DFT results

We ran HSE06 on the (001) surface of MgMnSi2O6 in C2/c, monoclinic (O termination above O and SiO, from the bulk band edges) and found that its ionization energy is 6.37 eV. When the (001) surface of BaFe2(P2O7)2 in P-1 (ending in half a plane of Ba over O, from the bulk band edges) is calculated with HSE06, the ionization energy is 8.84 eV. We ran r²SCAN+rVV10 on the (310) surface of PdSe2O5 in C2/c (ending in Se (out of SeO2) over 2 O, O, 2 O (out of SeO2) and Pd2Se2, from the bulk band edges) and found that its ionization energy is 5.40 eV. When the (110) surface of thortveitite-type Sc2Ge2O7 in C2/m (ending in 2 O over Sc, from the bulk band edges) is calculated with r2SCAN, the ionization energy is 8.01 eV. When the (001) surface of boron carbide (B4C) in Cm, monoclinic (2 B termination above 2 B, 2 B and B, from the bulk band edges) is calculated with HSE06, the ionization energy is 6.60 eV. When the (101) surface of Cu2MgGeSe4 in I-42m, tetragonal (Se termination above Ge, from the bulk band edges) is calculated with r2SCAN, the ionization energy is 5.40 eV. We ran HSE06 on the (11-20) surface of CuSCN in P63mc (ending in CuSCN over CuSCN, from the bulk band edges) and found that its ionization energy is 5.54 eV. As measured, CuSCN (beta-CuSCN, P63mc) has an ionisation energy of 5.72 eV (film, synchrotron photoelectron spectroscopy). We ran r²SCAN+rVV10 on the (101) surface of SrSc2Se4 in Pnma, orthorhombic (Se termination above ScSe, Se and Se, from the bulk band edges) and found that its ionization energy is 6.06 eV. When the (10-11) surface of ordered BaTe0.5Se0.5 in R-3m, rhombohedral (half a layer of Te termination above Ba, from the bulk band edges) is calculated with r²SCAN+rVV10, the ionization energy is 5.07 eV. We ran r²SCAN+U on the (100) surface of BaMnB2O5 in P21/c, monoclinic (O termination above Ba, from the bulk band edges) and found that its ionization energy is 3.28 eV. When the (110) surface of CuNbF6 in Fm-3m (ending in 2 F over CuNbF2, from the bulk band edges) is calculated with r2SCAN, the ionization energy is 5.11 eV. When the (100) surface of Ba2Ca2Bi2O in I4/mmm, tetragonal (Ba2Ca2Bi2O termination above Ba2Ca2Bi2O, from the bulk band edges) is calculated with r²SCAN+rVV10, the ionization energy is 3.46 eV. When the (10-1) surface of Ba6Si2O in P21/c (ending in Ba over Ba and Ba, from the bulk band edges) is calculated with HSE06, the ionization energy is 2.11 eV. When the (010) surface of strontium metaphosphate (SrP2O6) in P21/c, monoclinic (O termination above PO, O, O and P, from the bulk band edges) is calculated with r2SCAN, the ionization energy is 10.33 eV. We ran HSE06 on the (10-14) surface of Na2Hf(OH)6 in R-3, rhombohedral (H termination above OH, NaOH and O, from the bulk band edges) and found that its ionization energy is 6.42 eV. We ran HSE06 on the (001) surface of BaLaBS4 in P21/m, monoclinic (Ba termination above S, from the bulk band edges) and found that its ionization energy is 4.03 eV. When the (001) surface of IrV3O9 in C2/c (ending in half a plane of IrO over O, from the bulk band edges) is calculated with HSE06, the ionization energy is 6.81 eV. When the (10-11) surface of CaBi2O6 in P-31m, trigonal (O termination above O and Bi, from the bulk band edges) is calculated with r2SCAN, the ionization energy is 7.72 eV. We ran r2SCAN on the (100) surface of Cu3Sn(PO4)4 in Pm, monoclinic (3 O termination above Cu, from the bulk band edges) and found that its ionization energy is 7.98 eV. We ran HSE06 on the (110) surface of Ba2CoSi2O7 in C2/c (ending in O over O and Si, from the bulk band edges) and found that its ionization energy is 5.80 eV. We ran r2SCAN on the (100) surface of Al4SnO7 in Pmn21 (ending in half a plane of SnO over AlO, from the bulk band edges) and found that its ionization energy is 6.32 eV. When the (10-10) surface of CdZnSeS in P3m1 (ending in ZnS over CdSe, from the bulk band edges) is calculated with HSE06, the ionization energy is 6.61 eV. We ran HSE06 on the (100) surface of Y5Ru2O12 in C2/m (ending in Y over Y and 2 O, from the bulk band edges) and found that its ionization energy is 4.22 eV. We ran HSE06 on the (110) surface of Ag3InAl2Se6 in I-4, tetragonal (Se termination above Ag3Al3Se4, from the bulk band edges) and found that its ionization energy is 6.29 eV. We ran HSE06 on the (001) surface of AlVO3 in P-1 (ending in V over 3 O, from the bulk band edges) and found that its ionization energy is 4.97 eV. We ran r2SCAN on the (001) surface of triclinic La2W2O9 (O termination above O and O, from the bulk band edges) and found that its ionization energy is 7.44 eV. When the (1-32) surface of Lu4Zr3O12 in P1, triclinic (Lu4Zr3O11 termination above O, from the bulk band edges) is calculated with r2SCAN, the ionization energy is 5.79 eV. We ran r2SCAN on the (110) surface of ordered In0.25Al0.75As in P-43m, cubic (As termination above 2 Al, from the bulk band edges) and found that its ionization energy is 5.54 eV. We ran HSE06 on the (110) surface of AgZn2GaS4 in I-42m, tetragonal (S termination above 2 Zn, from the bulk band edges) and found that its ionization energy is 6.78 eV. We ran r²SCAN+U on the (11-1) surface of ZnNiP4O12 in C2/c, monoclinic (half a layer of O termination above Zn (out of ZnO), O, PO, O, O, O, PO, P (out of PO) and O, from the bulk band edges) and found that its ionization energy is 9.43 eV. We ran r2SCAN on the (001) surface of Bi2Si2O7 in C2/m, monoclinic (half a layer of Bi termination above 3 O, from the bulk band edges) and found that its ionization energy is 3.99 eV. When the (102) surface of Cd3BeTe4 in I-42m, tetragonal (Te termination above Cd3BeTe2, from the bulk band edges) is calculated with r²SCAN+rVV10, the ionization energy is 5.51 eV.